First-principles data

Task: estimate the HSE result for Mg2V2O7 [P-1] (remark: doubtful).
Answer: electron effective mass 4.15 m_e

Task: estimate the rVV10 result for monoclinic C<sub>6</sub>H<sub>4</sub>N<sub>2</sub>Se [#14] (at 6 GPa) (remark: doubtful: the result may have an error that comes from the set-up or the analysis).
Answer: electron effective mass 3.09 m_e

Q: What does GGA-PBEsol give for monoclinic LaCN<sub>2</sub>Cl [#11] (-1.2% biaxial strain in the (001) plane)?
A: The electron effective mass is 1.55 m_e.

Task: estimate the GLLB-SC result for sphalerite-type CdSe (+1.5% uniaxial strain along [111]).
Answer: electron effective mass 0.09 m_e
Experiment gives CdSe (F-43m) an electron mass of 0.119 m_e (film, doped, 10.5 nm, 4.2 K, cyclotron resonance).

Task: estimate the GGA-PBEsol result for monoclinic Pb<sub>5</sub>Be<sub>2</sub>S<sub>5</sub>Se<sub>2</sub> [#8].
Answer: electron effective mass 0.53 m_e

Task: estimate the GGA-PBEsol result for orthorhombic Hg<sub>3</sub>PbSeTe<sub>3</sub> [#25].
Answer: electron effective mass 0.18 m_e

Task: estimate the GGA-PBEsol result for orthorhombic Zn<sub>3</sub>MgS<sub>2</sub>Se<sub>2</sub> [#35].
Answer: electron effective mass 0.15 m_e

Q: What does GGA-PBEsol give for monoclinic CsBiF<sub>4</sub> (cesium bismuth fluoride) [#5] (remark: doubtful)?
A: The electron effective mass is 1.35 m_e.

Q: What does HSE give for tetragonal Zr<sub>3</sub>TiO<sub>8</sub> (zirconium titanium oxide) [#121] (+1.6% biaxial strain in the (001) plane, other dimensions held) (remark: doubtful)?
A: The electron effective mass is 1.54 m_e.

Q: What does r²SCAN give for H4MnO2Cl2 [C2/m] (-3% uniaxial strain along [001]) (remark: not the ground state; doubtful)?
A: The electron effective mass is 1.83 m_e.

Task: estimate the GGA-PBEsol result for Zr<sub>2</sub>La<sub>2</sub>O<sub>7</sub> pyrochlore (-1% biaxial strain in the (001) plane).
Answer: electron effective mass 0.97 m_e

Task: estimate the GGA-PBEsol result for rhombohedral In<sub>6</sub>WO<sub>12</sub> (indium tungsten oxide) [#148].
Answer: electron effective mass 0.24 m_e

Q: What does GGA-PBEsol give for orthorhombic AgCuC<sub>4</sub>N<sub>6</sub> [#38] (+2% biaxial strain in the (001) plane)?
A: The electron effective mass is 0.38 m_e.

Task: estimate the DFT-LDA result for cubic Li<sub>4</sub>HF<sub>3</sub> [#221] (remark: doubtful).
Answer: electron effective mass 1.31 m_e

Q: What does DFT-LDA give for orthorhombic CS<sub>2</sub> [#64] (at 0.5 GPa) (remark: doubtful: it relaxed to a cell whose proportions differ from the given one's by over 8%)?
A: The electron effective mass is 0.55 m_e.

Task: estimate the r²SCAN result for trigonal Na<sub>2</sub>SrSe<sub>2</sub> (sodium strontium selenide) [#164].
Answer: electron effective mass 0.25 m_e